compound; space group; theory; bulk elastic modulus [GPa]; observed
chromium orthoniobate; C2/m; r2SCAN+U; 179; CrNbO4 (alloy, P42/mnm): bulk modulus 180 GPa
trilithium arsenide; P6_3/mmc; r2SCAN+U+rVV10; 37; -
Sr3Pd2Au3; Cmcm; DFT (r2SCAN); 41; -
B2CoFe; Pmc2_1; DFT (r2SCAN); 278; -
LiNi2Si; Fm-3m; DFT (r2SCAN); 166; -
Cu2MoSe4; I-42m; r2SCAN+rVV10; 30; -
H4Li3Rh; Cmcm; DFT (r2SCAN); 42; -
DyFeMn; Imma; DFT (r2SCAN); 60; -
In3S2Se2; R-3m; r2SCAN+rVV10; 42; -
pyrochlore cadmium pyrotantalate; -; DFT (r2SCAN); 174; -
Ge6N8Sr; Imm2; DFT (r2SCAN); 119; -
AgRbS3Zr; Cmcm; r2SCAN+rVV10; 43; -
AsCu3S4; P-43m; DFT (r2SCAN); 81; -
Al3Cu2; P-3m1; DFT (r2SCAN); 117; -
Fe2O5Sr2; Ima2; r2SCAN+U+rVV10; 132; -
perovskite MnO3V; Pnma; r2SCAN+U; 198; -
titanium disulphide; P-3m1; DFT (r2SCAN); 31; bulk modulus 45.9 GPa
Ho3Y; P6_3/mmc; DFT (PBEsol); 43; -
Heusler YAu2In; Fm-3m; DFT (r2SCAN); 102; -
SrAs2P; C2/m; r2SCAN+rVV10; 49; -
O14P5Sc; Pnma; DFT (r2SCAN); 64; -
CdZn4Se4S; R3m; r2SCAN+rVV10; 67; -
ReTiW2; Immm; DFT (r2SCAN); 277; -
Mg2NiO8Ta2; C2/c; r2SCAN+U; 160; -